First-principles data

Compound, Space group, System, Method, Result, expt.
FeMo2O8Rb, No. 164, -, r2SCAN0, E_f -2.12 eV atom⁻¹, -
NNaO2, No. 44, -, B3LYP, average volume per atom 13.7 Å^3/atom, volume = 13.92 Å³/atom (diffraction)
double perovskite La2MgO6Ti, -, -, vdW-DF3-opt2, average volume per atom 12.2 Å^3/atom, volume = 12.10 Å³/atom (diffraction)
cubic BaZrO3, Pm-3m, on the r2SCAN structure, PBE0, calculated Eg (direct) 5.71 eV, "smallest direct gap = 4.89 eV (cubic perovskite, UV-visible transmittance)"
TaNi3, P21/m, -, r2SCAN+D4, lattice parameter along the a axis 4.490 angstrom; cell parameter along the b axis 5.062 angstrom; lattice parameter c 8.544 angstrom; angle β between lattice vectors a and c 100.86 degrees, "a = 4.532, b = 5.125, c = 8.632 Å (quoted cell, on the paper's own axes)"
A15 IrNb3, -, -, r2SCAN+rVV10, lattice parameter along the a axis 5.136 angstrom, a = 5.139 Å (A15)
Al2MgO4 spinel, -, -, PBE+D3, average volume per atom 9.5 Å^3/atom, volume = 9.42 Å³/atom (diffraction)
AgGdGe, No. 189, -, vdW-DF3-opt2, spin moment at the Gd site 6.95 Bohr magnetons, -